Calculated properties

When LaSe3Y in P3m1 is calculated with MACE-MPA-0 (machine-learned potential), the average volume per atom is 28.9 A^3/atom.

When GeSi in P3m1 (+2.4% uniaxial strain along [11-20]) is calculated with GGA-PBEsol, the average volume per atom is 21.7 A^3/atom.

We ran PBE+D3(BJ) on Se5SnTe3W3 in Pm and found that its average volume per atom is 23.1 A^3/atom.

When C4Hf3Nb in R-3m is calculated with MACE-MPA-0 (machine-learned potential), the average volume per atom is 12.2 A^3/atom.

When HfSe4Ti in P-3m1 is calculated with rev-vdW-DF2, the average volume per atom is 23.1 A^3/atom.

When 10H-zinc sulfide (-0.5% uniaxial strain along [11-20]) is calculated with PET-MAD-S 1.6+D3(BJ) (machine-learned potential), the average volume per atom is 19.2 A^3/atom. As measured, unstrained ZnS (10-layer polytype, P63mc) has a volume of 19.76 Å³/atom (diffraction).

When HfSi2W in P4/mmm is calculated with GGA-PBE, the average volume per atom is 15.9 A^3/atom.

We ran r²SCAN on GeSb2Se4 in I-4m2 (at 1.5 GPa) and found that its average volume per atom is 25.4 A^3/atom.

When Ge2Pb2Se3Te3 in Cm is calculated with LDA, the average volume per atom is 26.3 A^3/atom.

When Hg2S3SeZn2 in P3m1 (+1.2% biaxial strain in the (11-20) plane) is calculated with LDA, the average volume per atom is 22.8 A^3/atom.

When CGeSi2 in P3m1 (at 4 GPa) is calculated with GFN1-xTB (tight binding), the average volume per atom is 16.3 A^3/atom.

We ran optB88-vdW on HgI2NP in Amm2 (at 3 GPa) and found that its average volume per atom is 27.7 A^3/atom.

We ran r²SCAN on AsNb2O10Sb in Pm and found that its average volume per atom is 13.0 A^3/atom.

We ran GGA-PBE on Heusler AlRu2Ti and found that its average volume per atom is 14.1 A^3/atom.

We ran PET-OMat-S+D3(BJ) (machine-learned potential) on HgTe2Zn in R3m (-1% biaxial strain in the (11-20) plane) and found that its average volume per atom is 31.3 A^3/atom.

We ran GGA-PBE on BGa2In3N6 in P3m1 (at 5 GPa) and found that its average volume per atom is 12.6 A^3/atom.

When Nb3Se8V in P3m1 is calculated with PBE+D3(BJ), the average volume per atom is 20.3 A^3/atom.

We ran GGA-PBEsol on Eu2AgCuP2 in P-6m2 and found that its average volume per atom is 19.7 A^3/atom.

When TaW in Amm2 is calculated with PET-OMat-S (machine-learned potential), the average volume per atom is 17.1 A^3/atom.

When AsNb2P in Pc (-3% biaxial strain in the (001) plane) is calculated with GGA-PBEsol, the average volume per atom is 15.9 A^3/atom.

When Mg2O6ScTa in Pmm2 is calculated with LDA (remark: doubtful: it relaxed to a cell whose proportions differ from the given one's by over 8%), the average volume per atom is 12.6 A^3/atom.

When zinc-blende ZnO is calculated with PET-OMat-S (machine-learned potential), the average volume per atom is 12.4 A^3/atom. Measurements on ZnO (P63mc) find a volume of 11.90 Å³/atom (298 K, diffraction).

We ran GGA-PBEsol on GaN4Sc2Y in Cm and found that its average volume per atom is 11.6 A^3/atom.

We ran MACE-MPA-0 (machine-learned potential) on V2TaNbO8 in C2/m (-1.5% uniaxial strain along [100]) and found that its average volume per atom is 11.5 A^3/atom.

We ran GFN1-xTB (tight binding) on beta-tin silicon in I41/amd and found that its average volume per atom is 16.8 A^3/atom. In experiments on Si (Fd-3m), the volume is 20.02 Å³/atom (298 K, diffraction).

We ran GGA-PBE on copper indium oxide in P3m1 and found that its average volume per atom is 14.5 A^3/atom. Measurements on CuInO2 (R-3m) find a volume of 13.60 Å³/atom (diffraction).

We ran LDA on w-BN in P63mc and found that its average volume per atom is 5.7 A^3/atom. As measured, BN (F-43m) has a volume of 5.91 Å³/atom (diffraction).

We ran LDA on fresnoite (Ba2O8Si2Ti) (-1.5% biaxial strain in the (100) plane) and found that its average volume per atom is 13.8 A^3/atom. When unstrained Ba2O8Si2Ti (P4bm) is measured, the volume is 16.17 Å³/atom (diffraction).

We ran GGA-PBE on Au2In in P63/mmc (at 2.5 GPa) and found that its average volume per atom is 19.3 A^3/atom.

We ran r²SCAN on CN3Ti8 in C222 (+2.4% biaxial strain in the (001) plane) and found that its average volume per atom is 13.2 A^3/atom.

When AuCuSb in P4/nmm is calculated with LDA, the average volume per atom is 19.3 A^3/atom.

When sodium niobate in R3m is calculated with MACE-MPA-0 (machine-learned potential), the average volume per atom is 13.1 A^3/atom. Measurements on NaNbO3 (Pbcm) find a volume of 11.88 Å³/atom (diffraction).